Simulation summary

Task: estimate the Stillinger-Weber (force field) result for Cd4ZnS4Se [Imm2].
Answer: volume 24.2 Å³ per atom

Q: What does DFT-r2SCAN give for Ti5O2 [C2/c]?
A: The volume is 12.9 Å³ per atom.

Task: estimate the DFT-HSE06 result for Zr2Pt2GeSi [R3m, no. 160].
Answer: volume 19.1 Å³ per atom

Task: estimate the DFT-HSE06 result for La3Al4GaSnO14 [C2, no. 5].
Answer: volume 12.8 Å³ per atom

Q: What does DFT-PBEsol give for Ga4AlN2P3 [R3m]?
A: The volume is 16.4 Å³ per atom.

Task: estimate the SevenNet-0 (machine-learned potential) result for Co4Se3S5 [R3, no. 146].
Answer: volume 14.8 Å³ per atom

Q: What does PET-OMAD-S+D3(BJ) (machine-learned potential) give for Sb2H8IBr [P4mm, no. 99]?
A: The volume is 14.4 Å³ per atom.

Q: What does DFT-HSE06 give for Ti2HfIr2CoGa2 [P-4m2, no. 115] (remark: doubtful: it relaxed to a cell whose proportions differ from the given one's by over 8%)?
A: The volume is 14.8 Å³ per atom.

Q: What does DFT-HSE06 give for Al3InPAsSb2 [Amm2, no. 38]?
A: The volume is 26.6 Å³ per atom.

Task: estimate the r2SCAN+SOC result for V2WMo2 [R-3m, no. 166].
Answer: volume 14.7 Å³ per atom

Q: What does DFT-PBEsol give for CrPd3Au [C2/c] (remark: not the ground state)?
A: The volume is 14.8 Å³ per atom.

Q: What does DFT-r2SCAN give for Ga2BN3 [Imm2, no. 44]?
A: The volume is 9.4 Å³ per atom.

Task: estimate the DFT-PBEsol result for TiTaIr2 [P4/mmm, no. 123].
Answer: volume 15.1 Å³ per atom

Task: estimate the MACE-MPA-0 (machine-learned potential) result for V4Ru8GaSi3 [Pmmm, no. 47].
Answer: volume 13.2 Å³ per atom

Q: What does DFT-r2SCAN give for Rb2PbCd2Se4 [C2/m, no. 12]?
A: The volume is 31.6 Å³ per atom.

Task: estimate the DFT-HSE06 result for Ca2LaYIr2Zn2 [C2, no. 5].
Answer: volume 24.1 Å³ per atom

Task: estimate the MACE-MPA-0 (machine-learned potential) result for Ni3Cu2Ga [Cmmm, no. 65].
Answer: volume 11.7 Å³ per atom

Task: estimate the DFT-r2SCAN result for Cs2Li3Br5 [C2/m, no. 12].
Answer: volume 31.5 Å³ per atom

Measurements on RuAl (Pm-3m) find a volume of 13.39 Å³/atom (diffraction).
Task: estimate the DFT (LDA) result for B2 RuAl [Pm-3m].
Answer: volume 12.9 Å³ per atom

Q: What does Stillinger-Weber (force field) give for Cd4ZnSe4Te [C2, no. 5]?
A: The volume is 27.7 Å³ per atom.

Task: estimate the EAM (force field) result for MoPd4 [R-3m, no. 166].
Answer: volume 15.3 Å³ per atom

Q: What does rVV10 give for HfPt4S4Se6 [Cm, no. 8]?
A: The volume is 22.2 Å³ per atom.

Task: estimate the PET-OMAD-S (machine-learned potential) result for VW [P4/nmm, no. 129].
Answer: volume 14.3 Å³ per atom

Task: estimate the MACE-MPA-0 (machine-learned potential) result for arsenopyrite-type FeAsSe.
Answer: volume 15.8 Å³ per atom